Hf4NbC4 (space group I4/m), -3% biaxial strain in the (001) plane, other dimensions held by TPSS → density of states within about 0.2 eV of the Fermi level 0.448 states/eV per atom
WN (space group Pnma) by PBEsol → density of states within about 0.2 eV of the Fermi level 0.399 states/eV per atom, shear modulus (Hill average) 237.4 GPa, Young's modulus (Hill average) 594.5 GPa, Poisson's ratio (Hill average) 0.252, longitudinal speed of sound in a polycrystal 6.586 km/s, transverse speed of sound in a polycrystal 3.792 km/s [lab value: WN (phase not stated): Young's modulus = 390 GPa (single crystal)]
InB3N3Sb (space group Cm, no. 8) by HSE12s (remark: doubtful: it relaxed to a cell whose proportions differ from the given one's by over 8%) → volume 18 Å³ per atom
YAgO2 (space group R-3m, no. 166) by HSE06 → calculated smallest direct gap 4.397 eV
N (space group P63/mmc, no. 194), at 0.5 GPa by rev-vdW-DF2 → calculated band gap 6.6 eV [lab value: N2 (Pa-3): optical gap = 8.5 eV (film, 6 K, VUV absorption)]
MnCu4Hg5 (space group P4/mmm, no. 123), -1.2% (001) biaxial strain by r2SCAN → net magnetic moment 0.4 μB per atom
SrCaPb (space group Pnma), +3.6% shear strain between [010] and [001] by PBEsol → energy relative to the unstrained cell 3.296 meV/atom, shear stress 0.848 GPa
Ba2LaSbO6 (space group R-3), -0.5% biaxial strain in the (0001) plane by PBEsol → energy relative to the unstrained cell 0.585 meV/atom, mean in-plane stress, positive in tension -1.036 GPa